We ran PET-OMat-S+D3(BJ) (machine-learned potential) on a 2D form of Bi2Te3 (remark: without LO-TO splitting) and found that its highest Γ-point phonon frequency is 148 1/cm.

When Se3Te in P4/mmm is calculated with PBEsol, the lowest ω_opt(Γ) (< 0 if imaginary) is 59.33 1/cm.

We ran PBEsol on cubic BaTiO3 in Pm-3m (started as Pmmm) and found that its theoretical energy band gap is 1.80 eV. Measurements on BaTiO3 (Pm-3m) find a band gap of 3.41 eV (thermal gap from high-temperature equilibrium conductivity (above 600 C), conductivity minimum vs PO2).

We ran LDA on O4ScTa in P-4m2 and found that its E_form is -3.50 eV per atom.

We ran PBEsol on InSe in I4/mcm (in the unit cell of InTe) (remark: without LO-TO splitting) and found that its highest Γ-point phonon frequency is 215 1/cm. Measurements on unstrained InSe (gamma (layered), R3m) find a highest zone-centre phonon of 227 cm⁻¹ (Raman).

We ran PET-OMat-S (machine-learned potential) on VNi2 in I4/mmm and found that its atomic volume is 11.6 Å³/atom. In the lab, VNi2 (Immm) shows a volume of 11.57 Å³/atom (diffraction).

We ran AM05 on Ta2NbP3 in P-62m (at 4 GPa) and found that its electronic density of states at the Fermi level N(EF) is 0.378 states/eV per atom.

We ran r2SCAN on HfSn3O8 in Cmmm (at 1.5 GPa) and found that its conduction-band effective mass is 0.23 m_e.